Calculated properties

When PbS₂Zn in P3m1 is calculated with LDA, the lowest optical phonon at the zone centre (negative if imaginary) is 27.32 cm⁻¹. When GaB2AsSb2 in Imm2 is calculated with PBEsol, the formation energy is 0.18 eV per atom. We ran PBEsol on full-Heusler Ga₂IrLi (-1.5% biaxial strain in the (001) plane) and found that its density of states within about 0.2 eV of the Fermi level is 0.384 states/eV per atom, its mean Fermi velocity is 8.121 10⁵ m/s, its energy relative to the unstrained cell is 1.040 meV/atom and its mean in-plane stress, positive in tension is -0.861 GPa. When HfO₈Sn₃ in Pmmm (+2.25% shear strain between [100] and [001]) is calculated with HSE06@PBE, the theoretical smallest direct gap is 3.042 eV. When B₂N₇Sc₅ in R3m is calculated with PET-OMat-S (machine-learned potential), the volume is 12.4 Å³ per atom. When SrZn₅ in P6/mmm (on the lattice of LaZn5) is calculated with PBEsol, the mean distance to the nearest neighbour is 2.686 Å and the mean distance from the Sr site to its 18 nearest neighbours is 3.297 Å. We ran PBE0@PBE on B₂Ba₂HgO₆ in R3̄m and found that its theoretical smallest direct gap is 3.972 eV. When 4H-Au (+1.5% uniaxial strain along [0001]) is calculated with PBEsol, the mean transverse strain is -0.554 %. When AlGa₂InO₆ in Cm is calculated with LDA, the mean electron effective mass is 0.22 electron masses. When β-AuTi₃ is calculated with PBEsol, the formation energy is -0.41 eV per atom. When NbO₆Sr₂Ti in P4/mmm (+3% biaxial strain in the (001) plane) is calculated with PBEsol, the strain normal to the (001) plane is -1.417 %. When HfPd₃ in R3̄m is calculated with PBEsol, the formation energy is -0.88 eV per atom. Measurements on HfPd3 (P63/mmc) find a formation enthalpy of -0.9172 eV/atom (powder, direct synthesis calorimetry). When TiGeO4 in Cmmm is calculated with B3LYP, the theoretical band gap is 3.08 eV. We ran rVV10 on Sc₄SeTe₅ in Cm and found that its volume is 29.4 Å³ per atom. We ran rev-vdW-DF2 on BiGaSe2Te in Cm and found that its density is 6.218 g/cm³, its mean distance to the nearest neighbour is 2.580 Å, its lattice constant a is 21.60 Å, its lattice constant b is 4.152 Å, its lattice constant c is 6.729 Å and its β of the conventional cell is 92.91 °. When GeHf5N8 in F-43m is calculated with MACE-MPA-0 (machine-learned potential), the formation energy is -1.41 eV per atom.